We ran r²SCAN on MgAl2CGe (P3m1) and found that its density of electronic states g(E) within roughly 0.2 eV on either side of the Fermi level is 0.166 states/eV per atom. When WC-type CrC (P-6m2) is calculated with rSCAN, the cell volume per atom is 8 Å3/atom. When ScAlO3 (scandium aluminate) (P63/mmc) is calculated with LDA, the orientationally averaged effective hole mass (harmonic average) is 1.056 m_0, the G_Hill is 109.6 GPa, the aggregate Young's modulus Y (VRH) is 282.0 GPa, the elastic tensor component C11 is 348.4 GPa and the elastic tensor component C12 is 161.8 GPa. Measurements on ScAlO3 (perovskite, Pnma) find a shear modulus of 140 GPa (isotropic aggregate). We ran PBE on PtNi3Ge4 (R3) and found that its calculated Eg is 0.0 eV. We ran r²SCAN on Pt (platinum) (Fm-3m) and found that its elastic tensor component C44 is 59.44 GPa, its isotropic Poisson ratio (VRH) is 0.409, its longitudinal acoustic velocity (polycrystalline average) is 4.027 km/s, its aggregate shear-wave velocity VS is 1.577 km/s and its θD from the mean sound velocity is 214.2 K. Experimentally, it has a C44 of 77 GPa (extrapolated to 0 K), a Poisson's ratio of 0.377 (cast), a longitudinal speed of sound of 4.08 km/s (polycrystal), a transverse speed of sound of 1730 m/s (293 K) and a Debye temperature of 225 K (fcc, 298 K). When Mg3ZnO4 (Cmmm) ((001) in-plane biaxial strain of -1.2%) is calculated with MACE-MPA-0 (machine-learned potential), the E(ε) − E(0) is 2.990 meV/atom and the mean biaxial stress (tension positive) is -4.156 GPa. When BaCdMoWO8 (I-4) is calculated with PBEsol, the cell volume per atom is 14 Å3/atom. We ran rigid-ion Morse (force field) on MgZnO2 (R3m) ((10-10) in-plane biaxial strain of +1%) and found that its cell volume per atom is 12 Å3/atom.